Computed values

MACE-MPA-0 (machine-learned potential) run on Mg2PCl (P-6m2) finished: shear modulus (Hill average) = 15.43 GPa, Young's modulus (Hill average) = 42.15 GPa, elastic constant C11 = 61.86 GPa, elastic constant C12 = 51.94 GPa, elastic constant C13 = 31.63 GPa, elastic constant C33 = 127.4 GPa
SevenNet-0 (machine-learned potential) run on NaLiTaNbO6 (R3) finished: shear modulus (Hill average) = 49.64 GPa, Young's modulus (Hill average) = 126.2 GPa, elastic constant C11 = 163.4 GPa, elastic constant C12 = 45.94 GPa, elastic constant C13 = 56.70 GPa, elastic constant C33 = 186.2 GPa
DFT (LDA) run on beta-carborundum finished: shear modulus (Hill average) = 189.3 GPa, Young's modulus (Hill average) = 444.5 GPa, elastic constant C11 = 397.6 GPa, elastic constant C12 = 142.4 GPa, elastic constant C44 = 246.5 GPa, Poisson's ratio (Hill average) = 0.174; vs experimental value: shear modulus 168.3 GPa (β, cubic), Young's modulus 414 GPa (polycrystal, chemically vapor-deposited), C11 390 GPa (cubic), C12 132 GPa (give or take 10), C44 251 GPa (3C, Brillouin spectroscopy), Poisson's ratio 0.17 (3C, 298 K, isotropic aggregate average from single-crystal elastic constants)
DFT-PBE run on Sn4Se5S3 (Cm) finished: shear modulus (Hill average) = 21.02 GPa, Young's modulus (Hill average) = 52.07 GPa, highest zone-centre vibration of the computed cell = 283.9 cm⁻¹, energy of mixing from SnS2 and SnSe2 in the Fd-3m structure = 3.773 meV/atom, Poisson's ratio (Hill average) = 0.239, longitudinal speed of sound in a polycrystal = 3.502 km/s
PET-MAD-S 1.6 (machine-learned potential) run on Sc3AlN4 (Pm-3m) finished: shear modulus (Hill average) = 172.9 GPa, Young's modulus (Hill average) = 408.6 GPa, energy of mixing from ScN and AlN in the Fm-3m structure = 121.9 meV/atom, Poisson's ratio (Hill average) = 0.182, longitudinal speed of sound in a polycrystal = 10.23 km/s, transverse speed of sound in a polycrystal = 6.382 km/s
DFT-PBEsol run on InAlPAs (Pmm2) finished: shear modulus (Hill average) = 34.93 GPa, Young's modulus (Hill average) = 89.82 GPa, Poisson's ratio (Hill average) = 0.286, longitudinal speed of sound in a polycrystal = 5.213 km/s, transverse speed of sound in a polycrystal = 2.854 km/s, elastic Debye temperature = 328.6 K
PET-OMat-S (machine-learned potential) run on LaEuVPO8 (I-4m2) finished: shear modulus (Hill average) = 34.33 GPa, Young's modulus (Hill average) = 92.03 GPa, elastic constant C11 = 167.4 GPa, elastic constant C12 = 25.38 GPa, elastic constant C13 = 63.46 GPa, elastic constant C33 = 263.2 GPa
r2SCAN+rVV10 run on Hg3Zn3TeS2Se3 (P31m) finished: shear modulus (Hill average) = 19.11 GPa, Young's modulus (Hill average) = 51.75 GPa, highest zone-centre vibration of the computed cell = 299.3 cm⁻¹, Poisson's ratio (Hill average) = 0.354, longitudinal speed of sound in a polycrystal = 3.551 km/s, transverse speed of sound in a polycrystal = 1.687 km/s
DFT-r2SCAN run on ferroelectric LiTaO3 (R3c) finished: shear modulus (Hill average) = 92.92 GPa, Young's modulus (Hill average) = 226.3 GPa, elastic constant C11 = 241.4 GPa, elastic constant C12 = 53.26 GPa, elastic constant C13 = 84.87 GPa, elastic constant C33 = 285.1 GPa; vs experimental value: shear modulus 92.02 GPa (trigonal, 298 K, Hill average of measured adiabatic single-crystal elastic constants), Young's modulus 200 GPa (approximate value), C11 228 GPa (single crystal), C12 47 GPa (single crystal, 298 K, constant field), C13 80 GPa (trigonal, single crystal, constant electric field), C33 275 GPa (single crystal, 298 K)
MACE-MPA-0 (machine-learned potential) run on PtPdSi2 (P21/m) finished: shear modulus (Hill average) = 65.66 GPa, Young's modulus (Hill average) = 173.8 GPa, Poisson's ratio (Hill average) = 0.323
PET-OMat-S (machine-learned potential) run on Fe2PtNi (P4/mmm) finished: shear modulus (Hill average) = 89.96 GPa, Young's modulus (Hill average) = 230.1 GPa, elastic constant C11 = 224.5 GPa, elastic constant C12 = 135.1 GPa, elastic constant C13 = 136.8 GPa, elastic constant C33 = 310.2 GPa
MACE-MPA-0 (machine-learned potential) run on ScGa2AlN4 (P2/m) finished: shear modulus (Hill average) = 100.6 GPa, Young's modulus (Hill average) = 260.9 GPa, highest zone-centre vibration of the computed cell = 653.5 cm⁻¹, Poisson's ratio (Hill average) = 0.296, longitudinal speed of sound in a polycrystal = 7.882 km/s, transverse speed of sound in a polycrystal = 4.241 km/s